monoclinic RuFeO4 in P2/c by r2SCAN+U -> crystallographic density D_x 5.91 g cm⁻³, decomposition energy (negative if stable) -21 meV per atom
Pb3O2 in Cmme by r2SCAN+rVV10 -> crystallographic density D_x 9.87 g cm⁻³, decomposition energy (negative if stable) 118 meV per atom, cohesive energy of the solid 3.90 eV/atom, Fermi-level density of states 0.17 per eV per atom
cubic La2BaO4 in Fd-3m by r²SCAN -> magnetic moment 0.00 μB per atom
rock-salt lithium iodide, (210) facet by r²SCAN -> surface formation energy 0.16 J/m2
monoclinic cobalt monosilicide in P21/c by r²SCAN -> B_0 237 GPa; vs lab value: CoSi (P213): bulk modulus 207 GPa
rhombohedral sodium metaborate in R-3c by r²SCAN -> magnetic moment 0.00 μB per atom
monoclinic CoNiNa2O4 in P2/c, (121) facet by r²SCAN -> valence band maximum below the vacuum level 3.99 eV
orthorhombic MgBaS2 in Pnma by diffusion Monte Carlo on cohesion (with LDA's fixed nodes, against r2SCAN+rVV10) -> DMC correction to the cohesive energy -0.23 eV/atom